PET-OMat-S (machine-learned potential) predicts that TaWO4 (space group P-421m, #113) (remark: doubtful: it relaxed to a cell whose proportions differ from the given one's by over 8%; without LO-TO splitting) has an ω_max(Γ) of 788 cm-1.

SevenNet-0 (machine-learned potential) gives Co3Cu4Ti (space group P3m1, #156) (remark: without LO-TO splitting) an ω_max(Γ) of 293 cm-1.

DFT (PBEsol) predicts that rhombohedral LaAlO3 (space group R-3c) (on the lattice of YAlO3) (remark: without LO-TO splitting) has an ω_max(Γ) of 841 cm-1.

DFT (PBE) predicts that rhombohedral GeTe (remark: without LO-TO splitting) has an ω_max(Γ) of 135 cm-1. Experiment gives it a highest zone-centre phonon of 123 cm⁻¹ (rhombohedral, A1 mode, Raman).

DFT (PBEsol) predicts that B2 CoAl (space group Pm-3m) (+3% uniaxial strain along [111]) (remark: without LO-TO splitting) has an ω_max(Γ) of 346 cm-1.

PBE+D3(BJ) gives LiZn2 (space group P6/mmm) (remark: without LO-TO splitting) an ω_max(Γ) of 320 cm-1.

CHGNet 0.3.0 (machine-learned potential) gives Pt2Si (space group I4/mmm, #139) (uniaxial [001] strain of +1.5%, laterally clamped) (remark: without LO-TO splitting) an ω_max(Γ) of 208 cm-1.

DFT (r2SCAN) predicts that NiAl2 (space group P-3m1, #164) (+1.5% (0001) biaxial strain) (remark: without LO-TO splitting) has an ω_max(Γ) of 364 cm-1.

DFT (PBE) gives MgZnO2 (space group R-3m, #166) (+0.75% (0001) biaxial strain) (remark: without LO-TO splitting) an ω_max(Γ) of 514 cm-1.

DFT (PBE) gives beta-Ge3N4 (space group P63/m, #176) (remark: without LO-TO splitting) an ω_max(Γ) of 866 cm-1. As measured, Ge3N4 (Fd-3m) has a highest zone-centre phonon of 856 cm⁻¹ (powder, Raman spectroscopy).

CHGNet 0.3.0 (machine-learned potential) predicts that SnSiO4 (space group Cmmm, #65) (+2% (001) biaxial strain) (remark: without LO-TO splitting) has an ω_max(Γ) of 769 cm-1.

DFT (PBEsol) predicts that L10 NiFe (space group P4/mmm) (at 3 GPa) (remark: without LO-TO splitting) has an ω_max(Γ) of 308 cm-1.